Calculated properties

With PET-OMat-S (machine-learned potential), we obtain for ZnAlSbTe (R3m) (-1% uniaxial strain along [1-100]) a volume of 29.8 Å³ per atom.
With r²SCAN, we obtain for RhNiP (F$\bar{4}$3m) a volume of 12.9 Å³ per atom.
With MACE-MPA-0 (machine-learned potential), we obtain for Mo$_{2}$Ag$_{2}$Cu (I4mm) a volume of 15.7 Å³ per atom.
With r²SCAN, we obtain for ordered In$_{0.5}$Ga$_{0.5}$N (P$\bar{4}$m2) (at 5 GPa) a volume of 13.0 Å³ per atom.
Calculations on Cs$_{4}$Sn$_{3}$PbSb$_{4}$ (P3m1) (-2.4% biaxial strain in the (10-10) plane) with r²SCAN yield a volume of 41.0 Å³ per atom.
With r²SCAN, we obtain for Ga$_{2}$S$_{3}$ (Imm2) (-0.5% biaxial strain in the (001) plane) a volume of 21.7 Å³ per atom. When unstrained Ga2S3 (Cc) is measured, the volume is 21.34 Å³/atom (294 K, diffraction).
Calculations on scheelite-type CaMoO$_{4}$ (+2% uniaxial strain along [001]) with GGA-PBEsol yield a volume of 12.9 Å³ per atom. Experiment gives unstrained CaMoO4 (I41/a) a volume of 12.98 Å³/atom (diffraction).
Calculations on InGaSSe (Cm) with rev-vdW-DF2 yield a volume of 23.7 Å³ per atom.